formula & space group & case & lab value & theory & remark & calculated energy gap [eV] \\
\hline
Cu₂Al(001) & Cmcm, orthorhombic & 4.2 Å thick & - & DFT-r2SCAN & - & 0.00 \\
Fe₃PbGe₂ & P6/mmm, hexagonal & - & - & v2-sregTM & - & 0.00 \\
CdO (cadmium oxide) & - & slab cut parallel to the (101̄0) plane, thickness ≈ 13 Å, Se substituted for the outermost O & - & optB86b-vdW & - & 0.00 \\
MnS₂ (manganese disulfide) & R3̄m, rhombohedral & two-dimensional (2D) nanosheet, 1L nanosheet & bulk MnS2 (Pa-3): band gap 2.0 eV (approximate value quoted from Zhou et al.) & DFT-HSE06 & doubtful & 0.59 \\
Sr2TeBr2 & P-3m1 & - & - & TASK & - & 4.43 \\
ZnTa₂N₄ & Fd3̄m, cubic & - & - & DFT-HSE06 & - & 0.64 \\
ordered Hf₀.₅Zr₂.₅C₂(100) & C2/m, monoclinic & 6.9 Å thick & - & DFT-HSE06 & - & 0.00 \\
MgHfZn₂ & Fm3̄m, cubic & - & - & DFT-HSE06 & - & 0.00 \\
Ba₄CuZn & P4/mmm, tetragonal & - & - & DFT-HSE06 & - & 0.00 \\
Sc₄Zr₃TiCo₈ & Pm3̄m, cubic & - & - & PBEsol+DMFT & - & 0.00 \\
Mg₃RuRh₂Sn₃(101̄0) & P6̄2m, hexagonal & 19.5 Å thick & - & HISS & - & 0.00 \\
AgGaP₂S₆ & C2, monoclinic & two-dimensional (2D) nanosheet, 2-layer & - & N12-SX & - & 2.30 \\
SrSn₂Se₃(101̄0) & P3̄m1, trigonal & 7.4 Å thick & - & HSEsol & - & 0.85 \\
SrPdF6 & R-3m & (11-20) surface, 7.3 Å film & - & HISS & - & 5.58 \\
Sr₂MgS₃(101̄0) & P3̄m1, trigonal & 10.5 Å thick & - & HISS & - & 2.78 \\
Ti₃C₂N(010) & Immm, orthorhombic & 10.6 Å thick & - & DFT-HSE06 & - & 0.00 \\
InAlSb2 & P-4m2 & (100) surface, 6.7 Å film & - & DFT-HSE06 & - & 0.53 \\
TlCdBr₃(010) & Pnma, orthorhombic & 6.1 Å thick & - & DFT-HSE06 & - & 4.39 \\
Cd₂Hg₂ZnTe₅ & I4̄m2, tetragonal & - & - & HSEsol & - & 0.72 \\
Mg₆AgAl(100) & I4/mmm, tetragonal & 4.5 Å thick & - & DFT-HSE06 & - & 0.00 \\
Sr₂IrO₄ (distrontium iridium tetroxide) & I4/mmm, tetragonal & - & Sr2IrO4 (I41/acd): band gap 0.62 eV (charge gap, approximate) & DFT-PBEsol & - & 0.00 \\
ordered GaSe₀.₇₅S₀.₂₅ & Pmc2₁, orthorhombic & - & - & r2SCAN-L & - & 1.48 \\
Zr₄CoPt(101) & P4/mcc, tetragonal & 8.3 Å thick & - & HSE12+SOC & - & 0.00 \\
CoPTe & Pca21 & (100) surface, 5.8 Å film & - & GW (G₀W₀@r2SCAN) & - & 0.59 \\
BiSbP₂S₂ & P1, triclinic & - & - & HSE06+D3 & - & 1.40 \\
Au₂Cl₃F & C2, monoclinic & - & - & rVV10 & - & 0.19 \\
W₂Pt₃Pd(110) & Pmm2, orthorhombic & 9.0 Å thick & - & mBEEF & - & 0.00 \\
CrIr2 & Cmcm & (001) surface, 4.2 Å film & - & DFT-PBEsol & - & 0.00 \\
CaLa₂P & - & slab cut parallel to the (112̄0) plane, approximately 8 Å thick, indexed in the ordered unit cell, with Sr on the outermost Ca sites & - & DFT-PBEsol & - & 0.00 \\
Sr₃Al₃SiGeNbO₁₄ & P3, trigonal & - & - & DFT (LDA) & - & 4.05 \\
InGa₃PAs₃ & R3m, rhombohedral & - & - & r2SCAN+D4 & - & 0.54 \\
MnAgZn & P4/nmm & (110) surface, 5.9 Å film & - & DFT (LDA) & - & 0.00 \\